Simulation summary

Calculations on Co3NiSi8 (Pm-3m) with DFT (PBE) yield a D(E) averaged from about 0.4 eV below to about 0.4 eV above EF of 0.249 states/eV per atom.
Calculations on trigonal Ga6As2PSb3 (P31m) with DFT (PBE) yield a ΔH_mix relative to Ga2AsSb (P3m1) and Ga2PSb (P3m1) of -1.380 meV/atom.
Experiment gives MnI2 (P-3m1) an ordered moment of 4.6 μB (hexagonal, for Mn, neutron diffraction). With r2SCAN meta-GGA, we obtain for CdI2-type MnI2 (remark: not the ground state) a max. atomic spin moment ms of 4.375 Bohr magnetons.
With HSE03, we obtain for orthorhombic PbZrS3 (Pnma) a calculated band gap of 1.5 eV.
With r²SCAN+rVV10, we obtain for a neutral chromium-on-calcium antisite in chromatite (CaCrO4) (36-site supercell) a M_tot per cell of 4 Bohr magnetons and a max. atomic spin moment ms of 2.672 Bohr magnetons.
Calculations on a substitutional arsenic impurity at the silicon site (site 3 of 3) in orthorhombic Ti3Ta2Si3 (Ama2) (on 1 of 12 sublattice sites) with r2SCAN meta-GGA yield a cell parameter a of 5.175 Å, a length of lattice vector b of 7.484 Å, a lattice constant c of 12.96 Å, an average distance from the dopant site to its 11 nearest neighbors of 2.774 Å and a change in average atomic volume of 0.300 %.
With r²SCAN+rVV10, we obtain for a substitutional nitrogen impurity at the carbon site (next to 4 Si) in tetragonal HfSi4C5 (I-4) (on 1 of 20 sublattice sites) (remark: doubtful: it includes the strain energy of another functional's geometry) a substitution energy of -0.6 eV.
With DFT (PBEsol), we obtain for a substitutional copper impurity at the zinc site in rhombohedral ordered Cd0.5Zn0.5TiO3 (R3) (on 1 of 4 sublattice sites) a M_tot per cell of 1 Bohr magnetons and a max. atomic spin moment ms of 0.601 Bohr magnetons.
With DFT (PBE), we obtain for Bi substituting for Sn in Sn2SeTe (R-3m) (1 in 14) a substitution energy of 0.8 eV.
Calculations on a free-standing 2D crystal of monoclinic ordered In0.5Ga0.5S0.5Se0.5 (Cm) (N = 2 layers) with vdW-DF2 (remark: doubtful) yield an ionisation energy of 5.9 eV.
With revPBE+D3(BJ), we obtain for the (11-20) facet of rhombohedral ordered Mg0.5Cd0.5Se (R3m) (8.5 Å thin film) an ionisation energy of 6.0 eV.
Calculations on the (100) facet of orthorhombic In3NAs2 (Imm2) (8.0 Å thin film) with DFT (PBEsol) yield an E_surf of 0.6 J/m².
With DFT (PBEsol), we obtain for monoclinic ordered Hf2.5Zr0.5AlN (Cm) a cell parameter a of 11.32 Å, a length of lattice vector b of 3.297 Å and a lattice constant c of 8.823 Å.
With PBEsol+D3, we obtain for the (11-20) facet of trigonal Ga3PAsSb (P3m1) (6.1 Å thin film) an EA of 4.8 eV.
With WC, we obtain for a neutral Hf-on-Ti antisite (site 1 of 2) in HfTi3O8 (Cmmm) (24-atom cell, from the pure elements) (remark: doubtful: it includes the strain energy of another functional's geometry) a formation energy E_f of -1.2 eV.
With DFT (PBE), we obtain for the (11-20) surface of In2GaP2Sb (P3m1) (4.3 Å film) a calculated band gap of 1.6 eV.
With MS2, we obtain for a neutral silicon vacancy defect (site 6 of 8) in trigonal GeSi8C3 (P3m1) (36-site supercell) a D(E) averaged from about 0.4 eV below to about 0.4 eV above EF of 0.156 states/eV per atom.
With DFT (PBE), we obtain for a thin film exposing the (110) face of ZnSe (about 12 Å thick, with tellurium in place of the outermost selenium) an ionisation energy of 5.1 eV.
With MACE-MPA-0 (machine-learned potential), we obtain for a neutral oxygen vacancy defect (site 6 of 8) in orthorhombic ordered Sn0.5Si0.375Ge0.125O2 (Imm2) (supercell size: 24 atoms, reference: pure elements) a formation energy E_f of 4.2 eV.
With DFT (PBE), we obtain for monoclinic BaMoAs2O8 (C2/m) (remark: doubtful: it includes the strain energy of another functional's geometry) an E_f of -1.7 eV per atom.
Calculations on the (101) facet of tetragonal LaMn2Ge2 (I4/mmm) (3.8 Å thin film) with DFT (PBEsol) yield an average distance from each atom to its closest neighbor of 2.530 Å, a z_max − z_min of the slab's atomic positions of 2.878 Å and a min. internuclear distance of 2.388 Å.
As measured, LiNbO3 (R-3) has a volume of 11.26 Å³/atom (diffraction). Calculations on ilmenite-type LiNbO3 (R-3) with vdW-DF2 yield a volume per atom of 12 Å3/atom.
Calculations on rhombohedral Ag (R-3m) with DFT (PBE) yield a D(E) averaged from about 0.2 eV below to about 0.2 eV above EF of 0.280 states/eV per atom and a mean Fermi speed of 13.33 10⁵ m/s.
With DFT (PBEsol), we obtain for the (110) facet of zinc-blende MgSe (F-43m) (6.3 Å thin film) an average distance from each atom to its closest neighbor of 2.519 Å, a z_max − z_min of the slab's atomic positions of 4.455 Å and a min. internuclear distance of 2.498 Å.
Calculations on a neutral Nb vacancy in YNbO4 (P2/c) (24-atom cell, from the pure elements) with SCAN (remark: doubtful: it includes the strain energy of another functional's geometry) yield a formation energy E_f of 17.8 eV.
Calculations on Ta2NbMoCo12 (Imm2) with WC (remark: doubtful: it includes the strain energy of another functional's geometry) yield an E_f of -0.2 eV per atom.
With DFT-LDA, we obtain for trigonal ScCu2AlO4 (P-3m1) a cell parameter a of 2.997 Å, a lattice constant c of 11.26 Å, a calculated density of 4.985 g/cm³, an average distance from each atom to its closest neighbor of 1.858 Å and a min. internuclear distance of 1.802 Å.
Calculations on monoclinic GeSi2 (Cm) with DFT (PBE) yield a calculated largest spacing between adjacent energy levels near the Fermi level of 0.424 eV and a calculated ε(lowest unoccupied) − ε(highest occupied) of 0.424 eV.
With LAK, we obtain for cubic ordered AlAs0.75P0.25 (P-43m) a bulk elastic modulus of 78 GPa.
Calculations on cubic Zn4S3O (Pm-3m) with DFT (PBEsol) yield a calculated density of 5.410 g/cm³, an average distance from each atom to its closest neighbor of 2.429 Å, a cell parameter a of 4.859 Å, an O–neighbour distance averaged over the 6 closest atoms of 2.429 Å and a S–neighbour distance averaged over the 6 closest atoms of 2.429 Å.
Calculations on orthorhombic ordered Hf0.5Zr0.25Ti0.25NBr (Fmm2) with SCAN (remark: doubtful: it includes the strain energy of another functional's geometry) yield an E_f of -1.9 eV per atom.
With HSE06 hybrid DFT, we obtain for the (010) facet of monoclinic CuGaSSe (Cc) (3.8 Å thin film) an EA of 3.2 eV.